As measured, WS2 (R3m) has a smallest direct gap of 2.06 eV (3R, 77 K, A exciton transition energy, exciton binding not added). When 3R-tungsten(IV) sulfide (No. 160) is calculated with LDA, the theoretical minimum direct band gap is 1.836 eV.
We ran LAK on TaNbC (No. 157) and found that its DOS within ~0.4 eV of E_F is 0.368 states/eV per atom.
We ran HSE06 on a 2D slab of HfPt3S3Te2Se3 (remark: doubtful) and found that its ionization potential is 5.3 eV.
Measurements on ZnWO4 (P2/c) find a volume of 11.07 Å³/atom (293 K, diffraction). We ran SevenNet-0 (machine-learned potential) on monoclinic zinc tungsten oxide and found that its volume per atom is 12 Å³ per atom.
When a Bi dopant on a Zn site in Li2ZnSnSe4 (No. 82) (1-in-4 replacement) is calculated with MACE-MPA-0 (machine-learned potential), the substitution energy is 1.4 eV.
When LuOs2Si2 (No. 139) is calculated with PBEsol, the DOS within ~0.2 eV of E_F is 0.573 states/eV per atom.
We ran r²SCAN+rVV10 on a (11-20)-oriented surface of IrNi3 (No. 166) (7.8 Å thick film) (remark: doubtful) and found that its work function Φ is 4.4 eV.
We ran r2SCAN on a neutral Cs vacancy in CsI (Fm-3m) (32-atom cell) and found that its total spin magnetic moment of the cell is 1 μB and its maximum spin magnetic moment on a single atom is 0.082 μB.
We ran r²SCAN+D3(BJ) on H4CdZnO4 (No. 10) and found that its avg. interlayer spacing is 4.537 Å.
When a (110)-oriented surface of CoNiB2 (No. 38) (6.2 Å thick film) is calculated with PET-OMat-S (machine-learned potential), the E_surf is 1.7 J/m2.
When a neutral Se vacancy defect (next to 3 W) in ordered W0.5Mo0.5Se2 (No. 187) ((0001) biaxial strain ε = +0.75%, 24-atom cell, relative to the pure elements) is calculated with LDA (remark: doubtful: it includes the strain energy of another functional's geometry), the ΔE_f is 3.4 eV.
When the (11-20) surface of hexagonal Li3P (P63/mmc) (4.2 Å film) is calculated with HSE06@PBE, the CBM depth below vacuum is 2.1 eV.
When a (10-10)-oriented surface of wurtzite aluminium arsenide (6.9 Å thick film) is calculated with LAK (remark: doubtful: it includes the strain energy of another functional's geometry), the E_surf is 0.8 J/m2.
We ran AM05 on a (010)-oriented surface of Li2PdO2 (No. 71) (3.8 Å thick film) and found that its CBM depth below vacuum is 2.7 eV.
When InAlPAs (No. 156) is calculated with PBE, the theoretical band gap is 0.7 eV.
We ran PBE+rVV10L on a (11-20)-oriented surface of GeSiCSn (No. 156) (7.5 Å thick film) and found that its CBM depth below vacuum is 4.4 eV.